When baddeleyite-type HfO2(010) (7.8 Å thick film) is calculated with AM05, the calculated Eg^dir is 2.343 eV. Experimentally, bulk HfO2 (monoclinic, P21/c) has a smallest direct gap of 5.61 eV (powder, 300 K, diffuse reflectance).
When orthorhombic CrGeTe2(001) [Pnnm, No. 58] (8.2 Å thick film) is calculated with GGA-PBE, the density of states N(E) averaged over approximately EF ± 0.2 eV is 0.247 states/eV per atom, the spin polarisation in the vicinity of the Fermi level is 99.55 % and the highest spin moment of any atom is 3.445 μ_B.
When orthorhombic Fe3CoNi3(100) [Imm2, No. 44] (3.7 Å thick film) is calculated with MEAM (force field), the γ_surf is 2.2 J/m^2.
When trigonal ordered Mg0.5Cd0.5Se(11-20) [P3m1, No. 156] (4.3 Å thick film) is calculated with GGA-PBEsol, the γ_surf is 0.3 J/m^2.
When monoclinic SiGe5 [P21, No. 4] is calculated with GGA-PBEsol, the E_f is 0.1 eV per atom.
When Ga8Se7S [P3m1] is calculated with PET-OMat-S+D3(BJ) (machine-learned potential), the E_f is -0.6 eV per atom.
We ran GGA-PBE on hexagonal TiSiC2(10-10) [P63mc, No. 186] (11.2 Å thick film) and found that its electron affinity (EA) is 4.4 eV.
When Li substituting for Co in a sheet of CoCl2 (14.3% Li) is calculated with GGA-PBEsol, the net spin magnetisation per cell is 19 μ_B and the highest spin moment of any atom is 2.501 μ_B.
When monoclinic K2Y2SO3 [Pm, No. 6] is calculated with MACE-MPA-0 (machine-learned potential), the GH is 30.50 GPa, the Young's modulus (Voigt–Reuss–Hill average) is 77.45 GPa, the highest Γ-point phonon frequency of the simulation cell is 445.5 cm⁻¹, the KYS2–KYO2 mixing energy (R-3m endmembers as reference) is 71.24 meV atom⁻¹, the Hill-averaged Poisson ratio is 0.270 and the longitudinal acoustic velocity (polycrystalline average) is 5.171 km/s.
We ran GGA-PBE on tetragonal Co2NiSi6(100) [I4/mmm, No. 139] (7.5 Å thick film) (remark: doubtful: it includes the strain energy of another functional's geometry) and found that its γ_surf is 1.5 J/m^2.
When a V_La^{0} center in rhombohedral CsLaS2 [R-3m, No. 166] (+2% biaxial strain in the (0001) plane of the ordered structure, 28-atom supercell, referenced to the pure elements) is calculated with r²SCAN (remark: doubtful: it includes the strain energy of another functional's geometry), the formation energy E_f is 11.0 eV.
When a (100) slab of ordered PtGe0.5Si0.5 (thickness ≈ 8 Å, indexed as {110} in the underlying tetragonal cell, Ta substituted for the outermost Ge) is calculated with r²SCAN, the calculated E_gap is 0.0 eV.
We ran GGA-PBEsol on orthorhombic WTiO4(010) [Cmmm, No. 65] (13.7 Å thick film) and found that its density of states N(E) averaged over approximately EF ± 0.2 eV is 0.628 states/eV per atom.
We ran SCAN on beta-Si3N4(0001) [P63/m, No. 176] (5.9 Å thick film) and found that its calculated Eg^dir is 2.552 eV. Experiment gives bulk Si3N4 (c (cubic), Fd-3m) a band gap of 4.8 eV.
When tetragonal TiTaRu2(110) [P4/mmm, No. 123] (6.5 Å thick film) is calculated with DFT-LDA (remark: doubtful: it includes the strain energy of another functional's geometry), the γ_surf is 2.8 J/m^2.
We ran DFT-LDA on a neutral Se vacancy (site 4 of 5) in Hf2Sn2S3Se5 [Pm] (24-atom cell, from the pure elements) (remark: doubtful: it includes the strain energy of another functional's geometry) and found that its formation energy E_f is 1.7 eV.